Q: What does r2SCAN+rVV10 give for FeNiSi4 [R-3m]?
A: The cell volume per atom is 12.7 Å³/atom.

Task: estimate the PET-OMat-S (machine-learned potential) result for YbZnS2 [R-3m] (at 6 GPa) (remark: doubtful: it relaxed to a cell whose proportions differ from the given one's by over 8%).
Answer: cell volume per atom 17.8 Å³/atom

Q: What does PET-OMat-S (machine-learned potential) give for Ga2AlBAs4 [Pm] (at 3 GPa)?
A: The cell volume per atom is 20.2 Å³/atom.

Q: What does rSCAN give for TaO2F [P4/mmm]?
A: The cell volume per atom is 15.1 Å³/atom.

Q: What does revPBE give for Ta2Nb3C5 [Immm]?
A: The cell volume per atom is 11.4 Å³/atom.

Q: What does SevenNet-l3i5 (machine-learned potential) give for Au3VSe3S [R3m]?
A: The cell volume per atom is 30.3 Å³/atom.

Task: estimate the SevenNet-0 (machine-learned potential) result for Fe2Co3Pt [Cmmm].
Answer: cell volume per atom 11.8 Å³/atom

Task: estimate the DFT-PBEsol result for MgInAlO4 [R3m] (at 4.5 GPa).
Answer: cell volume per atom 10.9 Å³/atom

Task: estimate the PET-OMat-S (machine-learned potential) result for Zn2HfSnN4 [Pc].
Answer: cell volume per atom 13.8 Å³/atom

Task: estimate the PET-OMat-S (machine-learned potential) result for CdZn3STe3 [Pm] (+1% biaxial strain in the (001) plane).
Answer: cell volume per atom 28.9 Å³/atom

Task: estimate the DFT (r2SCAN) result for rutile GeO2 [P42/mnm] (at 3 GPa).
Answer: cell volume per atom 9.2 Å³/atom
Measurements on GeO2 (P42/mnm) at ambient pressure find a volume of 9.22 Å³/atom (diffraction).

Task: estimate the PBE+D3(BJ) result for MoSSe [P-6m2] (at 3 GPa).
Answer: cell volume per atom 17.6 Å³/atom

Task: estimate the PET-OMat-S (machine-learned potential) result for Fe3CoB4 [Pm] (-3% uniaxial strain along [010]).
Answer: cell volume per atom 7.8 Å³/atom

Task: estimate the PBE+U result for Li2Eu2Fe15 [R-3m].
Answer: cell volume per atom 13.9 Å³/atom

Q: What does DFT-PBEsol give for Zn4S3Se [P3m1]?
A: The cell volume per atom is 20.0 Å³/atom.

Task: estimate the DFT-PBE result for Ta3SbO10 [P4mm].
Answer: cell volume per atom 18.9 Å³/atom

Q: What does SevenNet-0 (machine-learned potential) give for K2InGaCl6 [Fm-3m]?
A: The cell volume per atom is 30.9 Å³/atom.

Task: estimate the BKS (force field) result for orthorhombic tridymite (SiO2) [C222_1] (-0.8% uniaxial strain along [100]).
Answer: cell volume per atom 14.7 Å³/atom
Measurements on unstrained SiO2 (C2221) find a volume of 15.08 Å³/atom (diffraction).

Q: What does DFT-PBEsol give for Nb3VC2N2 [R3m]?
A: The cell volume per atom is 10.2 Å³/atom.

Task: estimate the DFT-PBE result for Pb4SnSe5 [I4/mmm] (-0.8% uniaxial strain along [001]).
Answer: cell volume per atom 29.4 Å³/atom

Task: estimate the GFN1-xTB (tight binding) result for Ge3Si7 [Cm] (+2.4% uniaxial strain along [100]).
Answer: cell volume per atom 22.9 Å³/atom

Q: What does DFT-PBE give for Y2NbTe2S [P-3m1]?
A: The cell volume per atom is 24.2 Å³/atom.

Task: estimate the DFT-PBE result for SrNiGe [Pnma].
Answer: cell volume per atom 22.9 Å³/atom
Measurements on it find a volume of 22.71 Å³/atom (293 K, diffraction).

Q: What does DFT (LDA) give for ZrTaC2 [R-3m]?
A: The cell volume per atom is 11.6 Å³/atom.

Task: estimate the MACE-MPA-0 (machine-learned potential) result for NbWCo6 [P-6m2].
Answer: cell volume per atom 11.9 Å³/atom

Task: estimate the PET-OMAD-S (machine-learned potential) result for Sn2GeTe3 [P-3m1].
Answer: cell volume per atom 29.1 Å³/atom

Task: estimate the PET-OMat-S (machine-learned potential) result for Fe4Co2PtNi [C2/m] (-1% biaxial strain in the (001) plane).
Answer: cell volume per atom 11.8 Å³/atom

Q: What does DFT-PBEsol give for InGaSb2 [P3m1] (+2% biaxial strain in the (0001) plane)?
A: The cell volume per atom is 32.3 Å³/atom.

Q: What does PBE+D3(BJ) give for W3MoS7Se [P3m1] (-1% biaxial strain in the (0001) plane)?
A: The cell volume per atom is 17.4 Å³/atom.

Q: What does CHGNet 0.3.0 (machine-learned potential) give for berlinite (AlPO4) [P3_121] (+1.5% uniaxial strain along [11-20])?
A: The cell volume per atom is 14.2 Å³/atom.
In the lab, unstrained AlPO4 (P3121) shows a volume of 12.86 Å³/atom (diffraction).

Q: What does MACE-MPA-0 (machine-learned potential) give for Ru4PtCu4Al3 [Cm] (+2% biaxial strain in the (001) plane)?
A: The cell volume per atom is 13.5 Å³/atom.

Task: estimate the DFT-PBEsol result for AlVRe2 [F-43m] (+1.5% uniaxial strain along [001]).
Answer: cell volume per atom 14.0 Å³/atom